Simulation summary

At the PET-OMat-S (machine-learned potential) level, tetragonal Al2S2Te (I4_1md, #109) shows a volume of 26 Å3/atom.
At the EAM (force field) level, orthorhombic Co2Pt (Pnma, #62) shows a volume of 12 Å3/atom.
At the OFR2 level, tetragonal BaO2 (I4/mmm, #139) shows a volume of 16 Å3/atom. Experiment gives BaO2 (I4/mmm) a volume of 16.52 Å³/atom (diffraction).
According to PBEsol, rhombohedral NiAuAg2 (R3m, #160) has a volume of 15 Å3/atom.
At the PBEsol level, rhombohedral CdInSbSe (R3m, #160) shows a volume of 31 Å3/atom.
According to HSE06, tetragonal CuInBr4 (I-4, #82) has a volume of 35 Å3/atom.
According to PBEsol, tetragonal BaSrCd2Sb4 (P4mm, #99) (1 + 1 superlattice) has a volume of 29 Å3/atom.
According to HSE06, MnFeCo2Si2 (Pmc21) (1 + 1 superlattice) (remark: doubtful) has a volume of 12 Å3/atom.
According to PBEsol, triclinic YLuNb2O8 (P-1, #2) (2 + 2 superlattice) has a volume of 12 Å3/atom.
According to PET-OMAD-S (machine-learned potential), ZrAuGa (P63/mmc) has a volume of 18 Å3/atom.
According to PBEsol, rhombohedral ZnSiP2 (R3m, #160) has a volume of 19 Å3/atom.
At the PET-OMAD-S (machine-learned potential) level, monoclinic TiVB2 (C2/m, #12) (4 + 4 superlattice) shows a volume of 10 Å3/atom.
According to WC, tetragonal Fe6AlGa (P4/mmm, #123) (1 + 1 superlattice) has a volume of 12 Å3/atom.
According to PBEsol, tetragonal VFePt2 (P4/mmm, #123) (remark: doubtful) has a volume of 14 Å3/atom.
According to r2SCAN+rVV10, cubic TiRhCu4 (F-43m, #216) has a volume of 12 Å3/atom.
At the rigid-ion Morse (force field) level, NiAs-type BaO shows a volume of 21 Å3/atom.
According to r2SCAN, Ti3Hf (P63/mmc) has a volume of 19 Å3/atom.
According to r2SCAN, rhombohedral Zn2Pt3 (R-3m, #166) has a volume of 15 Å3/atom.
According to PET-OMat-S (machine-learned potential), orthorhombic Ni2Pd2Si (Cmmm, #65) (1 + 1 superlattice) has a volume of 14 Å3/atom.
At the HSE06 level, cubic NbIrSi (F-43m, #216) shows a volume of 17 Å3/atom. Experimentally, NbIrSi (Pnma) has a volume of 14.76 Å³/atom (diffraction).
At the PBEsol level, rock-salt InN shows a volume of 13 Å3/atom. As measured, InN (P63mc) has a volume of 15.39 Å³/atom (diffraction).
According to SevenNet-l3i5 (machine-learned potential), tetragonal TaNbV2Cr2 (P-4m2, #115) (2 + 2 superlattice) has a volume of 15 Å3/atom.
At the SevenNet-l3i5 (machine-learned potential) level, orthorhombic HfMn2Co2Zn (Imm2, #44) (1 + 1 superlattice) (remark: not the ground state) shows a volume of 13 Å3/atom.
At the BEEF-vdW level, Co4ZrTiSi4 (Pmmn) (2 + 2 superlattice) shows a volume of 13 Å3/atom.
According to r2SCAN, tetragonal TaTiSi (P4/nbm, #125) (2 + 2 superlattice) has a volume of 16 Å3/atom.
At the PET-OMat-S (machine-learned potential) level, L12 Pt3Pb (Pm-3m) shows a volume of 18 Å3/atom. In the lab, it shows a volume of 16.71 Å³/atom (diffraction).
At the PBEsol level, rhombohedral InGaAl2N3P (R3m, #160) (2 + 2 superlattice) shows a volume of 14 Å3/atom.
At the PBEsol level, monoclinic LaAlSe2 (Pm, #6) shows a volume of 24 Å3/atom.
At the PET-OMat-S (machine-learned potential) level, AgCd5 (P4/mmm) shows a volume of 22 Å3/atom.
At the PET-OMat-S (machine-learned potential) level, monoclinic ZrSnSe2S2 (C2, #5) (1 + 1 superlattice) shows a volume of 33 Å3/atom.
According to r2SCAN, tetragonal Co4Fe2AlGa (P4/mmm, #123) (1 + 1 superlattice) has a volume of 11 Å3/atom.
According to mBEEF, KO (Cmce) has a volume of 20 Å3/atom. Measurements on it find a volume of 19.10 Å³/atom (diffraction).